Calculated properties

r²SCAN+U run on Sr2AlVO5 in Ima2, at 600 K finished: lattice thermal conductivity = 2.6 W/(m K), monoisotopic lattice thermal conductivity = 2.6 W/(m K), lattice thermal conductivity κL for 100 nm grains = 2.2 W/(m K), lattice contribution to the thermal diffusivity = 0.88 mm²/s, volumetric heat capacity at constant volume = 2.94 MJ/(m³ K), specific-heat-weighted anharmonic phonon linewidth in percent of frequency = 4.6
r2SCAN run on alpha-lithium iodate, at T = 300 K finished: lattice thermal conductivity = 2.3 W/(m K), monoisotopic lattice thermal conductivity = 2.3 W/(m K), lattice thermal conductivity κL for 100 nm grains = 2.0 W/(m K), lattice contribution to the thermal diffusivity = 0.96 mm²/s, volumetric heat capacity at constant volume = 2.39 MJ/(m³ K), specific-heat-weighted anharmonic phonon linewidth in percent of frequency = 5.4 [observed: thermal conductivity = 1.27 W/(m K) (in the basal plane, 298 K)]
r²SCAN+U run on delafossite CuCoO₂ in R3̄m, no. 166, at T = 600 K finished: lattice thermal conductivity κL in the a direction = 47 W/(m K), κL,b = 47 W/(m K), lattice part of the thermal conductivity along c = 47 W/(m K)
r²SCAN+rVV10 run on Pa₂N₃Cl in C2/m, no. 12, at T = 300 K finished: lattice thermal conductivity = 6.1 W/(m K), monoisotopic lattice thermal conductivity = 6.1 W/(m K), lattice thermal conductivity κL for 100 nm grains = 4.0 W/(m K), lattice contribution to the thermal diffusivity = 3.1 mm²/s, volumetric heat capacity at constant volume = 1.94 MJ/(m³ K), specific-heat-weighted anharmonic phonon linewidth in percent of frequency = 1.6
r2SCAN run on podlesnoite (BaCa₂(CO₃)₂F₂), at T = 600 K finished: lattice thermal conductivity = 1.3 W/(m K), monoisotopic lattice thermal conductivity = 1.3 W/(m K), lattice thermal conductivity κL for 100 nm grains = 1.2 W/(m K), lattice contribution to the thermal diffusivity = 0.47 mm²/s, volumetric heat capacity at constant volume = 2.71 MJ/(m³ K), specific-heat-weighted anharmonic phonon linewidth in percent of frequency = 7.4
r²SCAN+U run on MgFeCrO₄ in P4₁22, no. 91, at T = 300 K finished: lattice thermal conductivity = 28 W/(m K), monoisotopic lattice thermal conductivity = 28 W/(m K), lattice thermal conductivity κL for 100 nm grains = 10 W/(m K), lattice contribution to the thermal diffusivity = 9.6 mm²/s, volumetric heat capacity at constant volume = 2.88 MJ/(m³ K), specific-heat-weighted anharmonic phonon linewidth in percent of frequency = 0.97
r2SCAN run on SrVTeO6 in P312, at 600 K finished: lattice thermal conductivity = 1.9 W/(m K), monoisotopic lattice thermal conductivity = 1.9 W/(m K), lattice thermal conductivity κL for 100 nm grains = 1.7 W/(m K), lattice contribution to the thermal diffusivity = 0.69 mm²/s, volumetric heat capacity at constant volume = 2.77 MJ/(m³ K), specific-heat-weighted anharmonic phonon linewidth in percent of frequency = 7.6
r2SCAN run on chalcopyrite BeGeP₂, at T = 300 K finished: lattice thermal conductivity = 68 W/(m K), monoisotopic lattice thermal conductivity = 81 W/(m K), lattice thermal conductivity κL for 100 nm grains = 16 W/(m K), lattice contribution to the thermal diffusivity = 36 mm²/s, volumetric heat capacity at constant volume = 1.87 MJ/(m³ K), specific-heat-weighted anharmonic phonon linewidth in percent of frequency = 0.21
r²SCAN+rVV10 run on SrCaSeS in R3m, no. 160, at T = 300 K finished: lattice thermal conductivity = 7.3 W/(m K), monoisotopic lattice thermal conductivity = 7.5 W/(m K), lattice thermal conductivity κL for 100 nm grains = 4.9 W/(m K), lattice contribution to the thermal diffusivity = 5.0 mm²/s, volumetric heat capacity at constant volume = 1.48 MJ/(m³ K), specific-heat-weighted anharmonic phonon linewidth in percent of frequency = 0.91
r²SCAN+U run on CaFeO₂Cl in C2/m, no. 12, at T = 600 K finished: lattice thermal conductivity κL in the a direction = 2.9 W/(m K), κL,b = 3.5 W/(m K), lattice part of the thermal conductivity along c = 1.4 W/(m K)
r2SCAN run on Ca₇H₁₂Cl₂ in P6̄, no. 174, at T = 600 K finished: lattice thermal conductivity = 3.2 W/(m K), monoisotopic lattice thermal conductivity = 3.2 W/(m K), lattice thermal conductivity κL for 100 nm grains = 2.8 W/(m K), lattice contribution to the thermal diffusivity = 1.2 mm²/s, volumetric heat capacity at constant volume = 2.59 MJ/(m³ K), specific-heat-weighted anharmonic phonon linewidth in percent of frequency = 6.2
r2SCAN run on CdZnO₂ in Pna2₁, no. 33, at T = 300 K finished: lattice thermal conductivity = 8.6 W/(m K), monoisotopic lattice thermal conductivity = 9.0 W/(m K), lattice thermal conductivity κL for 100 nm grains = 5.3 W/(m K), lattice contribution to the thermal diffusivity = 3.5 mm²/s, volumetric heat capacity at constant volume = 2.48 MJ/(m³ K), specific-heat-weighted anharmonic phonon linewidth in percent of frequency = 1.2